tetragonal NbCs3O8 (space group No. 121), on the lattice of Rb3NbO8 by MACE-MPA-0 (machine-learned potential) => shear modulus (Hill average) 18.16 GPa, Young's modulus (Hill average) 49.16 GPa, elastic constant C11 96.39 GPa, elastic constant C12 57.17 GPa, elastic constant C13 35.90 GPa, elastic constant C33 69.04 GPa
rhombohedral WPd3Se5 (space group No. 146) by DFT (r2SCAN) => volume 19.2 Å³ per atom
In6NPAs4 (space group Pm) by DFT (r2SCAN) => lattice constant a 5.823 Å, lattice constant b 4.159 Å, lattice constant c 12.62 Å, density 5.615 g/cm³, mean distance to the nearest neighbour 2.470 Å, β of the conventional cell 90.02 °
hexagonal CHCl3 (trichloromethane) (space group No. 173), at 3 GPa by DFT (LDA) => hole mass (harmonic mean over directions) 2.908 m_e
Nb6Cr5Ni (space group Immm) by HISS => density of states within about 0.4 eV of the Fermi level 0.561 states/eV per atom
orthorhombic Al2InCo (space group No. 63) by DFT (PBEsol) => density of states within about 0.2 eV of the Fermi level 0.412 states/eV per atom, shear modulus (Hill average) 40.57 GPa, Young's modulus (Hill average) 107.8 GPa, Poisson's ratio (Hill average) 0.329, longitudinal speed of sound in a polycrystal 5.136 km/s, transverse speed of sound in a polycrystal 2.596 km/s
monoclinic KBrI6 (space group No. 12) by SevenNet-l3i5+D3(BJ) (machine-learned potential) => volume 44.4 Å³ per atom
monoclinic Cd2Ca3As4 (space group No. 12) by PET-OMat-S (machine-learned potential) => lowest optical phonon at the zone centre (negative if imaginary) 48.38 cm⁻¹
Cu2InGaS4 (space group I-42m), at 4.5 GPa by DFT (r2SCAN) => hole mass (harmonic mean over directions) 0.390 m_e
beta-acetonitrile (methyl cyanide) (space group No. 36), at 1 GPa by MN15-L (remark: doubtful) => hole mass (harmonic mean over directions) 1.624 m_e
trigonal HgPbSSe (space group No. 156) by MS-B86bl => mean electron mass 0.16 electron masses
orthorhombic Fe6NiCo (space group No. 65) by DFT (r2SCAN) => net moment 2.32 μB per atom
La2MnCo3P4 (space group P-4m2) by DFT (PBEsol) => energy of formation -1.03 eV per atom
tetragonal GaNi7As2 (space group No. 139), -1% biaxial strain in the (001) plane by PBEsol+DMFT => theoretical band gap 0.00 eV
trigonal Bi4Sb2Se3 (space group No. 164) by r2SCAN+D3(BJ) => volume 30.1 Å³ per atom
trigonal Sn3Ni2Co (space group No. 164) by PBEsol+DMFT => largest lasting moment of a d shell in the paramagnet 0.132 μB, largest instantaneous moment of a d shell 1.337 μB, mass enhancement of the quasiparticles 1.264
orthorhombic GaSbO4 (gallium antimonate) (space group No. 30) by DFT (PBEsol) (remark: doubtful) => mean electronic relative permittivity 4.720, long-wavelength refractive index (mean over directions) 2.172
hexagonal PdLaLi (space group No. 189) by PET-OMat-S (machine-learned potential) => energy of formation -0.56 eV per atom
Sn4PbSiN2 (space group P2/m) by hybrid DFT (HSE06) => density of states within about 0.2 eV of the Fermi level 0.358 states/eV per atom
rhombohedral AlHf2N (space group No. 166) by DFT (LDA) (remark: doubtful: it includes the strain energy of another functional's geometry) => energy of formation -1.36 eV per atom
monoclinic C5H5ClIN (space group No. 11) by rVV10 => theoretical smallest direct gap 2.019 eV
monoclinic W2Cr3 (space group No. 12) by hybrid DFT (HSE06) => energy of formation 0.71 eV per atom
trigonal Pt3NbS8 (space group No. 164) by r2SCAN+D3(BJ) => lattice constant a 3.507 Å, lattice constant c 21.42 Å, density 6.802 g/cm³, mean distance to the nearest neighbour 2.408 Å, shortest distance from Pt to its first shell of neighbours 2.376 Å, longest distance from Pt to its first shell of neighbours 2.380 Å
rhombohedral Pb2GeBr6 (space group No. 166) by rVV10 => lattice constant a 4.303 Å, lattice constant c 56.49 Å, density 5.316 g/cm³, mean distance to the nearest neighbour 3.013 Å
orthorhombic Ag2TlCsBr4 (space group No. 23) by DFT (PBEsol) => density 5.334 g/cm³, mean distance to the nearest neighbour 2.695 Å, lattice constant a 7.792 Å, lattice constant b 8.205 Å, lattice constant c 8.498 Å, mean distance from the Ag site to its 2 nearest neighbours 2.470 Å
rhombohedral InCuSi2O6 (space group No. 146), -0.5% biaxial strain in the (0001) plane by hybrid DFT (HSE06) => mean electron mass 0.37 electron masses
MnFePt2Ni2 (space group P2) by TM => net moment 0.00 μB per atom
triclinic Fe3As2O8 (space group No. 2), -1% biaxial strain in the (001) plane by hybrid DFT (HSE06) => longest distance from As to its first shell of neighbours 1.698 Å, strain normal to the (001) plane 0.916 %
trigonal Ga6NP5 (space group No. 156), +1% biaxial strain in the (0001) plane by sX-LDA (remark: doubtful: the gap is so narrow that the bands may be crossed or inverted) => theoretical smallest direct gap 0.111 eV
BaTa4S6 (space group P4/mmm) by DFT (PBEsol) => density of states within about 0.4 eV of the Fermi level 0.315 states/eV per atom, shear modulus (Hill average) 70.43 GPa, Young's modulus (Hill average) 175.5 GPa, elastic constant C11 302.6 GPa, elastic constant C12 45.52 GPa, elastic constant C13 54.05 GPa
tetragonal Cu6IrNi (space group No. 123) by PET-OMat-S (machine-learned potential) (remark: without LO-TO splitting) => top optical phonon 244 cm⁻¹
monoclinic Ca2Nb2O7 (calcium pyroniobate) (space group No. 12), -2% biaxial strain in the (001) plane by DFT (PBEsol) => volume 15.6 Å³ per atom [measured: unstrained Ca2Nb2O7 (Pna21): volume 12.72 Å³/atom (diffraction)]